{"formula": "SiH₂CH₂CHCH₂* ⟶ SiHCH₂CHCH₂* + H* at the Si-terminated (011) facet of IrSi (lattice constants b < a < c)", "xc": "rev-vdW-DF2", "Si-H bond length in the transition state (breaking bond) [Å]": 2.53, "imaginary frequency of the transition state (magnitude, rigid slab) [cm⁻¹]": 311, "net Bader charge of the adsorbate at the transition state [e]": 0.02, "zero-point energy contribution to the forward activation barrier [eV]": -0.06}
{"formula": "amorphous SiO2 with 4.1 Si-CH3 per nm²", "case": "C atom (in a molecule with no bond to the surface; bonded to H, 2 C and Zr; one of 5 alike) of intact adsorbed ZrCp(NMe2)3, coverage 0.69 per nm²", "xc": "PBEsol ΔSCF on r2SCAN+rVV10 geometries", "remark": "not checked against measurements; one small patch, and a learned potential made the glass", "core-level C 1s binding-energy shift (relative to C bonded to H, 2 C and Zr in gaseous ZrCp(NMe2)3) [eV]": -0.88}
{"formula": "SiBr₄ on Si-terminated tetragonal MoSi₂(112)", "xc": "detailed balance with unit sticking on optB88-vdW//rev-vdW-DF2", "remark": "the same calculation in rev-vdW-DF2 missed its lab check on binding energies", "log10 k_des (s⁻¹) at 200 °C": 10.3, "log10 k_des (s⁻¹) at 300 °C": 11.3, "log10 k_des (s⁻¹) at 400 °C": 12.0}
{"formula": "reaction Mo((CH3)3CN)2(N(CH3)2)2* → Mo((CH3)3CN)2(CH3NCH2)(N(CH3)2)* + H* on Mo(110) precovered with 24.0 B per nm²", "case": "lateral cell area: 1.75 nm²", "xc": "rev-vdW-DF2", "remark": "the barrier may be too high, as the path starts above the reactants' lowest state; the search may have missed a lower arrangement of the layer", "C-H bond length in the transition state (breaking bond) [Å]": 1.52, "imaginary frequency of the transition state (magnitude, rigid slab) [cm⁻¹]": 1057, "net Bader charge of the adsorbate at the transition state [e]": -0.46, "zero-point energy contribution to the forward activation barrier [eV]": -0.14}
{"formula": "complex formation equilibrium CH₄N₂O + [Zn(H₂O)₆]²⁺ ⇌ [Zn(CH₄N₂O)(H₂O)₅]²⁺ + H₂O in aqueous medium", "case": "ligand, in any protonation state: urea", "xc": "LC-ωPBE-D3(BJ)/SMD//B3LYP-D4 with no outer waters", "remark": "the same calculation in ωB97M-V/SMD missed its lab check; the method's mean absolute error on like measurements is 8.8 log units", "common logarithm of the equilibrium binding constant at 25 °C": 0.4}
{"formula": "gas-phase reaction WF(OH)5 → WF(OH)4 + OH", "xc": "a collision-limit estimate on r2SCAN-D4//PBE0-D3(BJ)", "remark": "not checked against measurements", "log10 of the upper-bound first-order rate constant (s⁻¹) in the high-pressure limit at 200 °C": -21.7, "log10 of the upper-bound first-order rate constant (s⁻¹) in the high-pressure limit at 300 °C": -14.9, "log10 of the upper-bound first-order rate constant (s⁻¹) in the high-pressure limit at 400 °C": -10.1}
{"formula": "reaction Ir(EtCp)(chd)* → Ir(chd)* + (EtCp)* on Ir(111) precovered with 1.2 (EtCp) per nm²", "case": "1.61 nm² cell, chd: 1,3-cyclohexadiene", "xc": "harmonic transition-state theory on rev-vdW-DF2", "remark": "this method missed its lab check on clean surfaces' barriers; DFT didn't follow the whole path; the saddle is mainly another motion than the bond's breaking; may be too fast, as any rise to the separated fragments isn't counted", "decadic logarithm of the forward rate coefficient in s⁻¹ at 200 °C": 5.3, "decadic logarithm of the forward rate coefficient in s⁻¹ at 300 °C": 6.4, "decadic logarithm of the forward rate coefficient in s⁻¹ at 400 °C": 7.2}
{"formula": "an O vacancy in amorphous In-Ga oxide (In:Ga = 1:1)", "case": "180-atom sample no. 2, Fermi level at the conduction band minimum, against ½O2", "xc": "HSE06 (relaxed in HSE06)", "remark": "a learned potential made the glass; not checked against measurements; corrected for the glass's own relaxation", "E_form,min + E_mig (long-range), charge +2 [eV]": 3.44}
{"formula": "amorphous ternary oxide containing indium and gallium in a mole ratio of 1 to 5", "case": "Ga atom (bonded to 4 O; 3.85 Å from the defect) at an O vacancy (charge 0; the missing O was bonded to 3 Ga; nearest metals Ga at 1.5 Å, Ga at 1.6 Å, Ga at 2.3 Å, In at 3.1 Å and Ga at 3.4 Å)", "xc": "HSE06 on r2SCAN geometries", "remark": "such values missed their lab check; a learned potential made the glass", "C_Q (e²qQ/h) of ⁷¹Ga [MHz]": 20.0}
{"formula": "the gas-phase dissociative ionization e⁻ + Fe(CO)3(CNMe) → Fe(CO)3 + CNMe⁺ + 2 e⁻", "case": "CNMe: methyl isocyanide", "xc": "r2SCAN-D4//ωB97X-D3(BJ)", "remark": "not checked against measurements; a ground state's spin is unsure", "0 K thermochemical limit for the reaction [eV]": 12.90}
{"formula": "N dangling bond (backed by two Si) with added H near the interface of SiO2 on Si3N4", "case": "5.1 Å deep in a-Si₃N₄, measured from interface 1", "xc": "DFT-r2SCAN", "remark": "one site in one model; a lower structure may be missing; not checked against measurements", "energy required to remove the H atom to a free neutral atom at fixed defect charge 0 [eV]": 4.64, "detachment energy of hydrogen as a free atom when the Fermi level lies at the valence band edge of amorphous Si₃N₄ [eV]": 4.64, "E_bind of H (isolated-atom reference, positive = stable against loss of the atom), E_F at mid-gap of amorphous Si₃N₄ [eV]": 3.60, "detachment energy of hydrogen as a free atom when the Fermi level lies at the conduction band edge of amorphous Si₃N₄ [eV]": 1.26}
{"formula": "interstitial H in amorphous In-Ga-Zn oxide (In:Ga:Zn = 10:1:1)", "case": "mean over samples", "xc": "DD-PBE0", "remark": "a learned potential made the glass; not checked against measurements; some of its traps are shallow in r2SCAN, and may ionise in a larger cell", "energy of the conduction band minimum relative to the (+1/-1) transition level, between each charge state's most favourable site [eV]": -0.81}
{"formula": "aqueous cleavage of the Si-O bond of Si(OH)2F-OSiH3 (a cluster model of SiO2) by water (helped by NH4⁺)", "case": "3 additional explicit water molecules, 1 M etchant, associative mechanism", "xc": "ωB97M-V/SMD//B3LYP-D4", "remark": "this method missed its lab check", "electronic energy of the reactant complex relative to the isolated reactants [kJ mol⁻¹]": -52.2, "relative electronic energy of TS1 (Si–O bond forming, separated reactants = 0) [kJ mol⁻¹]": -21.1, "electronic energy of adduct IM1 with respect to the separated reactants [kJ mol⁻¹]": -35.8, "electronic energy ΔE of the second TS (transfer of H) measured from the separated reactants [kJ mol⁻¹]": -21.4, "ΔE_el(separated reactants → adduct IM2) [kJ mol⁻¹]": -18.4, "electronic energy of TS3 (H transfer) relative to the separated reactants [kJ mol⁻¹]": -15.1}
{"formula": "gaseous Hf(NMe2)2(OiPr)⁻", "case": "singlet, anion of: bis(dimethylamido)(isopropoxo)hafnium", "xc": "ωB97X-D3(BJ)", "Hirshfeld charge q(Hf) [e]": 0.19, "lowest Hirshfeld group charge among the N(CH3)2 ligands [e]": -0.42, "maximum Hirshfeld group charge q(NMe2) of an individual dimethylamido ligand [e]": -0.36, "q_Hirshfeld(OiPr) [e]": -0.41}
{"formula": "TiN", "sg": "Fm-3m", "case": "freestanding (100) thin film (t = 1.91 nm), 9 ML, T = 300 K, I ∥ [011]", "xc": "DFT-r2SCAN", "remark": "not checked against measurements", "ballistic conductance per unit width G/W [G₀/nm]": 29.5, "area-specific ballistic conductance G_bal/A [×10¹⁵ S/m²]": 1.20, "ballistic conductance per unit area normalised by its bulk value": 0.955, "σ/σ_bulk (same constant τ)": 0.930}
{"formula": "ZrO₂ (Pca2₁) doped with Ce at 9.38% of the cation sublattice", "case": "zero external stress, one Zr₂₉Ce₃O₆₄ SQS supercell, one domain, index 1 for the long axis and 3 for the polar axis, pointing along P relative to fluorite", "xc": "DFT-PBEsol", "remark": "not checked against measurements", "d33 piezoelectric coefficient [pm/V]": -3.2, "d31 piezoelectric coefficient [pm/V]": -1.7, "d32 piezoelectric coefficient [pm/V]": -2.8, "d15 piezoelectric coefficient [pm/V]": -2.4, "d24 piezoelectric coefficient [pm/V]": 10.4, "effective piezoelectric coefficient d33,f of a clamped film along c [pm/V]": -4.75}
{"formula": "(0001) surface of β-Si₃N₄ with 6.0 OH and 6.0 NH groups per square nanometre", "case": "reaction O-H* + Mo(NtBu)2(NMe2)2 → O-Mo(NtBu)2(NMe2)* + HNMe2 (Mo(NtBu)2(NMe2)2 = bis(tert-butylimido)bis(dimethylamido)molybdenum), slab cell with a surface area of 1.50 nm²", "xc": "r2SCAN+rVV10", "remark": "the slab has a lower form", "product-state length of the newly formed Mo–O bond [Å]": 1.93}
{"formula": "bixbyite In₂O₃", "case": "Fᵢ–Hᵢ complex, charge 0, C1 symmetry, local vibrational mode: the 3rd highest of 6, a bend or wag of H across its bond to O", "xc": "HSE06 at r2SCAN's lattice", "vibrational frequency in the harmonic approximation [cm⁻¹]": 932}
{"formula": "Mo(C₂H₄)(CO)⁺ + CO + 2e⁻ channel in electron ionization of gas-phase Mo(C₂H₄)(CO)₂", "xc": "B2GP-PLYP-D3(BJ)//ωB97X-D3(BJ)", "remark": "not checked against measurements; a ground state's spin is unsure", "0 K thermochemical limit for the reaction [eV]": 8.98}
{"formula": "electron-induced dipolar dissociation of gaseous SiHI₂ into I⁻ and SiHI⁺", "xc": "ωB97M-V//ωB97X-D3(BJ)", "remark": "not checked against measurements", "0 K thermochemical limit for the reaction [eV]": 7.61}
{"formula": "an adlayer of atomic N on Si-terminated PtSi(011) (axes b < a < c)", "case": "1.58 nm² cell", "xc": "RPBE//rev-vdW-DF2", "remark": "not checked against measurements; the surface itself rearranges; may be far too high, as forms that rebuild the surface were set aside", "E_f per adsorbate at 0.6 nm⁻² (average, referenced to N₂(g)) [eV]": 0.95}
{"formula": "amorphous InGaZnO4 (cooled at 3 K/ps)", "case": "Ga atom (bonded to 5 O at 1.92 to 2.01 Å), defect-free, quenched sample 2", "xc": "HSE06 on r2SCAN geometries", "remark": "such values missed their lab check; a learned potential made the glass", "C_Q (e²qQ/h) of ⁷¹Ga [MHz]": 30.3}
{"formula": "vacuum-separated HfO₂ (-111) slab containing 6 cation layers and constructed from the monoclinic structure (space group P21/c)", "case": "2×1 cell, bare, doped with 1 Si for Hf per 87 Å² cell, dopants in the outermost cation layer", "xc": "r2SCAN+rVV10", "remark": "not checked against measurements", "ECN_av(Si)": 4.0, "average bond length around silicon [Å]": 1.641, "average Bader charge on the silicon atoms [e]": 3.19, "average change in bond vectors far from the dopants [Å]": 0.01}
{"formula": "B-for-Si substitution at the (101) twin boundary of MnP-structure NiSi", "case": "0.99 solute atoms/nm²", "xc": "DFT-PBEsol", "remark": "not checked against measurements; a lower structure may exist", "segregation energy at the most favorable site relative to the corresponding bulk NiSi site, negative if segregating [eV]": -0.19}
{"formula": "gas-phase dissociation InMeBr2 → InMeBr + Br", "xc": "PBE0-D3(BJ)//ωB97X-D3(BJ)", "remark": "not checked against measurements", "BDE(0 K) [eV]": 3.39}
{"formula": "AlB2-type BaGa2", "sg": "P6/mmm", "experimental value": "a = 4.432, c = 5.082 Å (Guinier powder XRD)", "xc": "DFT-r2SCAN", "lattice parameter a [Å]": 4.410, "c lattice constant [Å]": 5.139}
{"formula": "HfO₂/Si(001)", "case": "Si dangling bond (backed by three Si) with P in place of the Si (charge 0; 0.5 Å into the Si from the interface; nearest its centre are P at 0.0 Å, Si at 2.3 Å and Si at 2.3 Å) in a stack", "xc": "PBEsol on HSE06 geometries", "remark": "atoms' shifts narrowly missed their lab check; one small model of the interface", "defect-induced ΔE_B(O 1s) (initial state, averaged over 2 atoms 3.9 Å from the defect center) [eV]": -0.01, "defect-induced ΔE_B(Si 2p) (initial state, averaged over 2 atoms 3.9 Å from the defect center) [eV]": 0.04, "defect-induced ΔE_B(Si 2p) (initial state, averaged over 2 atoms 4.1 Å from the defect center) [eV]": 0.06, "defect-induced initial-state Hf 4f core-level shift for one atom 4.1 Å from the defect center [eV]": 0.00}
{"formula": "antipolar o-Hf₀.₅Zr₀.₅O₂ (Pbca) with 6.25% Ga cation substitution compensated by 1.56% vacancies on the O sublattice", "case": "epitaxially strained to the (111) plane of the polar phase at +3% biaxial strain, in its own lowest-energy orientation, single Hf₁₅Zr₁₅Ga₂O₆₃ SQS", "xc": "HSE06 on r2SCAN+rVV10 geometries", "remark": "not checked against measurements", "E − E(monoclinic film) [meV per formula unit]": 48.7}
{"formula": "an isolated pair of neutral Na and Zn atoms", "case": "lowest electronic state found", "xc": "scalar-relativistic r2SCAN", "highest occupied molecular orbital energy at a separation of 1.6 Å [eV]": -2.87, "highest occupied molecular orbital energy at a separation of 1.8 Å [eV]": -2.85, "highest occupied molecular orbital energy at a separation of 2 Å [eV]": -2.86, "highest occupied molecular orbital energy at a separation of 2.2 Å [eV]": -2.88, "highest occupied molecular orbital energy at a separation of 2.4 Å [eV]": -2.92, "highest occupied molecular orbital energy at a separation of 2.6 Å [eV]": -2.97}
{"formula": "a-InGaZnO (In:Ga:Zn = 5:1:6)", "case": "O atom (bonded to 1 In, 1 Ga and 1 Zn; 1.54 Å from the defect) at interstitial H (charge -1; as a hydroxyl; nearest metals Zn at 2.4 Å, Zn at 2.5 Å, Zn at 2.5 Å, Ga at 2.7 Å and In at 2.8 Å)", "xc": "LAK on r2SCAN geometries", "remark": "such values missed their lab check; a learned potential made the glass; it may ionize in a larger cell; metals trap two of the electrons, and in HSE06 such forms are almost never as stable as charge +1; includes a lasting rearrangement of the glass", "C_Q(¹⁷O) [MHz]": 2.91}
{"formula": "the reaction 3 Ir(CH2CHCH2)(CO)3(g) + 5/2 Si2H6(g) → Ir3Si5(s) + 3 CH3CHCH2(g) + 9 CO(g) + 6 H2(g)", "xc": "ωB97M-V with measured sublimation enthalpies and rev-vdW-DF2's formation energy of the solid", "remark": "this method missed its lab check", "enthalpy change of the reaction at 298 K [eV]": -4.52}
{"formula": "ZnO", "sg": "P6₃mc", "case": "slip by 1/3[-12-10] on the (10-10) plane, slip between the closely spaced atomic planes, d = 0.93 Å", "xc": "DFT-r2SCAN", "magnitude of the slip displacement vector [Å]": 3.236}